Crystal; Symmetry; Case; Theory; Remark; Volume [Å³ per atom]; measured
ZnAgCu; P3m1; -; HSEsol+SOC; -; 14; -
Ba2RuAlO6; Fm-3m; -; r2SCAN; not the ground state; 12; -
CaSnSe2; P4/mmm; -; OFR2; -; 26; -
VIr2Zn; P4/mmm; at 8 GPa; LDA; -; 13; -
Cu2ZnGeS2Se2; Fmm2; -; PBEsol; -; 20; -
4H hexagonal Ag; -; -; r2SCAN; -; 17; volume = 18.04 Å³/atom (diffraction)
In4AuSb5; Imm2; -; HSE06; -; 34; -
TaRh2; Cmmm; -1.6% biaxial strain in the (001) plane; PBEsol; -; 14; -
Sr6AsN; C2/m; -; r²SCAN+D3(BJ)-ATM; -; 39; -
InAl2AsSb2; P3m1; -; r2SCAN; -; 29; -
LiNO3; R32; -; MS-B86bl; -; 11; -
ε-TiO; -; -; HSE06; -; 10; TiO (Fm-3m): volume = 9.89 Å³/atom (diffraction)
Pd3Au; I4/mmm; -; PBEsol; -; 15; -
Cu2ZnSnSe3Te; Cm; +1.2% (001) biaxial strain; PBEsol; -; 24; -
Sn7S5Se2; R-3m; -; r2SCAN; -; 25; -
Ba2LaRuO6; R-3; -; PET-OMat-S+D3(BJ) (machine-learned potential); not the ground state; 16; Ba2LaRuO6 (P-1): volume = 15.59 Å³/atom (diffraction)